## La2Y2Rh3 (space group C2/m), spin-orbit: if heavy
DFT-r2SCAN results
ρ$_{el}$-ph (T = 300 K, lowest-resistivity direction): 42.34 uOhm cm
electrical resistivity anisotropy ratio (max/min): 1.68
phonon contribution to the resistivity at 77 K from Ziman's formula with the r2SCAN functional and any spin-orbit coupling (SOC) correction: 12.58 uOhm cm
relative increase in electron-phonon resistivity with temperature at room temperature in r²SCAN (spin-orbit correction included, if any): 0.341 % per K
Drude momentum relaxation time of electrons at room temperature in r2SCAN, with any spin-orbit coupling correction included: 8.6 fs
plasma frequency (r2SCAN, with any SOC correction): 3.17 eV

## bismuth nickelate (space group P$\bar{1}$, No. 2)
Boltzmann equation in r2SCAN+U results
coherence fraction κ$_C$/κ$_L$ at room temperature (r2SCAN+U, BTE): 12.17 %
average phonon linewidth-to-frequency ratio at room temperature from the Boltzmann transport equation with r2SCAN+U: 2.75 %

## MgSn (space group P4/mmm, No. 123)
DFT-r2SCAN results
magnetization M: 0.00 Bohr magnetons per atom

## yttrium gallium garnet (Y$_3$Ga$_5$O$_{12}$)
G0W0 with spin-orbit coupling results
calculated bandgap energy: 6.03 eV
measured: optical gap = 5.5 eV (295 K, absorption onset)

## CaFe2O4-type CaCo$_2$O$_4$
DFT-HSE06 results
highest Γ-point phonon frequency without LO–TO splitting (HSE06): 708 cm^-1
HSE06 I$_{IR}$ of the most intense line: 1070 km/mol per formula unit
total IR intensity per unit volume (HSE06): 58.73 km/mol per Å³
fraction of the total IR intensity in the strongest line (HSE06): 28 %
ν (strongest IR line, HSE06): 612 cm^-1

## K$_3$Ca$_2$BiO$_6$ (space group C2/m, No. 12)
Boltzmann equation in r2SCAN results
off-diagonal share of the lattice thermal conductivity at room temperature from r2SCAN Boltzmann transport: 4.77 %
max-to-min anisotropy ratio of the phonon thermal conductivity at room temperature from r²SCAN BTE calculations: 1.29
lattice thermal conductivity along the least conductive direction at room temperature (r2SCAN): 3.96 W m-1 K-1
average relative linewidth ⟨Γ/ω⟩ at room temperature from the r2SCAN phonon Boltzmann equation: 2.00 %
Tr(κ$_L$)/3 at room temperature from DFT (r2SCAN) and the Boltzmann transport equation: 4.51 W m-1 K-1

## Fe$_3$Co$_4$Ge(01$\bar{1}$8) slab (space group R$\bar{3}$m, No. 166)
DFT-r2SCAN results
work function Φ: 4.81 eV

## CdSb2O6 (space group P-31m)
DFT-HSE06 results
E$_{form}$: -1.39 eV atom⁻¹

## Cu3NdS3 (space group R-3, #148)
DFT-HSE06 results
mass density: 5.47 g cm⁻³
formation energy ΔE$_{cp}$ relative to the most competing phases: 6 meV per atom

## Cu3DyS3 (space group R-3, #148)
a photodiode's simulation (drift-diffusion, with HSE06's gap and AMSET on r2SCAN's bands) results
photodiode cut-off frequency: 2.53 GHz
bandwidth-efficiency product: 2.53 GHz
photocurrent density at saturation: 217.7 A/cm²
QE (λ = 355 nm): 100 %

## ZrNi2Be3 (space group P6/mmm), wavelength: 539, thickness: 10
r2SCAN+rVV10, from the optical spectrum results
free-carrier plasma energy: 4.85 eV

## Sb$_2$AsS$_2$ (space group C2/m, No. 12)
an independent-particle absorption spectrum (r2SCAN, shifted to HSE06's gap) results
calculated blueshift of the optical absorption onset from the electronic band gap: 0.28 eV
optical birefringence at 589 nm: 1.131
589 nm refractive index: 4.68

## Mg$_5$Se$_4$S (space group Immm, No. 71)
DFT-r2SCAN results
E$_{form}$: -1.50 eV atom⁻¹

## Y$_2$BeO$_4$ (space group Pnma, No. 62)
r2SCAN+rVV10 results
electron DOS mass: 0.54 m_e
valence-band DOS effective mass: 3.15 m_e
minimum energy separation to the next conduction band for states near the CBM: 0.39 eV
electron effective mass in the lightest direction: 0.40 m_e
effective electron mass m$_n$* in the direction of largest mass: 0.67 m_e
energy of the lowest opposite-spin conduction state above the conduction band minimum: 0.00 eV

## Zn$_5$Te$_4$S (space group I$\bar{4}$, No. 82), temperature: 600, bands: hse06, carriers: electrons, doping: 19
r2SCAN's bands fitted to HSE06's (with spin-orbit coupling) results
HSE06+SOC band gap of the bands used: 2.13 eV

## Cu$_3$AsSeS$_3$(021) slab (space group Cm, No. 8)
DFT-r2SCAN results
γ$_{surf}$: 0.33 J/m^2

## SrHfGeO$_5$ (space group C2/c, No. 15)
r2SCAN+rVV10 results
mass density: 6.29 g cm⁻³
formation energy ΔE$_{cp}$ relative to the most competing phases: -11 meV per atom
cohesive energy (E$_{coh}$): 6.43 eV atom⁻¹

## ilmenite-type zinc metastannate
DFT-r2SCAN results
interband spacing to the next-higher band at the electron band edge: 4.09 eV
smallest energy separation to the next band among states near the valence band maximum: 0.00 eV
smallest principal effective mass of holes: 2.25 m_e
m$_h$* along the heaviest direction: 4.73 m_e
energy separation between the VBM and the opposite-spin valence band edge: 0.00 eV
energy separation to the next band at the valence band maximum: 0.36 eV

## rock-salt yttrium nitride
DFT-r2SCAN results
atomic volume: 14.7 Å³/atom
measured: volume = 14.65 Å³/atom (diffraction)

## Ca$_4$InO$_5$ (space group I4/m, No. 87)
r2SCAN+rVV10 results
mass density: 4.25 g cm⁻³
formation energy ΔE$_{cp}$ relative to the most competing phases: 124 meV per atom
cohesive energy (E$_{coh}$): 5.40 eV atom⁻¹
DOS at the Fermi level: 0.09 per eV per atom

## MgZn$_3$O$_4$ (space group Cm, No. 8)
DFT-r2SCAN results
electronic contribution to the dielectric constant from r2SCAN: 3.80

## V$_3$MoO$_6$ (space group R3, No. 146)
r2SCAN+U results
highest longitudinal piezoelectric charge constant: 1.6 pC/N
maximum longitudinal piezoelectric constant e$_{33}$: 0.52 C/m²
highest e$_{31}$,f of a substrate-clamped film: 0.12 C/m²
hydrostatic piezoelectric coefficient d$_h$: 1.89 pC/N
lowest principal piezoelectric d coefficient (E ∥ polar axis): -1.2 pC/N
max. piezoelectric shear coefficient d$_{shear}$: 2.6 pC/N

## Ti$_2$ReB$_2$ (space group P4/mbm, No. 127)
DFT-r2SCAN results
ρ$_{el}$-ph (T = 300 K, lowest-resistivity direction): 6.38 uOhm cm

## TaAl$_5$(10$\bar{1}$0) slab (space group P6$_3$22, No. 182)
r2SCAN+rVV10 results
γ$_{surf}$: 1.58 J/m^2